Computed values

We ran DFT (PBE) on monoclinic In₃GaSbAs₃ (Pm, #6) (remark: doubtful) and found that its Debye temperature ΘD from the average sound velocity is 228.3 K.
When Sn2SiGe3 (Cm) (+1.5% uniaxial strain along [010]) is calculated with PET-OMAD-S (machine-learned potential), the strain energy is 1.247 meV per atom and the uniaxial stress σ (positive in tension) is 1.013 GPa.
When In2Ga3As5 (R3m) (+2% biaxial strain in the (0001) plane) is calculated with DFT (PBE), the unit-cell parameter a is 4.277 angstrom, the lattice constant c is 50.95 angstrom, the crystal density is 5.020 g/cm^3, the mean NN distance is 2.548 angstrom, the shortest center-to-vertex distance in the In coordination polyhedron is 2.643 angstrom and the longest In bond length in the first coordination shell is 2.678 angstrom.
We ran DFT (PBEsol) on orthorhombic Co₃Pt₂Cu₃Al₈ (Pmm2, #25) (biaxially strained by +2.4% in the (001) plane) and found that its longest Pt bond length in the first coordination shell is 3.027 angstrom and its εzz (z normal to the (001) plane) is -3.124 %.
When trigonal NaLiV₂O₄ (P3̄m1, #164) is calculated with PET-MAD-S 1.6 (machine-learned potential), the elastic tensor component C44 is 87.41 GPa, the Voigt-Reuss-Hill Poisson ratio ν_VRH is 0.217, the longitudinal wave speed cL in a polycrystal is 8.353 km/s, the aggregate shear-wave velocity VS is 5.022 km/s and the Debye temperature ΘD from the average sound velocity is 801.8 K.
When orthorhombic BaSrTi₂O₆ (Imm2, #44) is calculated with hybrid DFT (HSE06), the calculated VBM–CBM gap is 3.5 eV. In the lab, Ba0.5Sr0.5TiO3 (alloy, Pm-3m) shows an optical gap of 3.2 eV (film, spin-coated at 8000 rpm on Si(100), annealed 850 C, reflectance Tauc plot).
We ran LAK on hexagonal Lu₂O₃ (P6/mmm, #191) and found that its atomic volume is 17 A^3/atom. Experimentally, Lu2O3 (I213) has a volume of 14.02 Å³/atom (diffraction).
When hexagonal Tl₂Se (P6₃/mmc, #194) (under 0.5 GPa) is calculated with DFT (PBE), the unit-cell parameter a is 5.474 angstrom, the lattice constant c is 6.926 angstrom, the crystal density is 9.012 g/cm^3, the mean NN distance is 3.261 angstrom and the mean first-shell distance ⟨R⟩ for the Tl site is 3.509 angstrom. In experiments on Tl2Se (phase not stated) at ambient pressure, the density is 9.05 g/cm³ (298 K).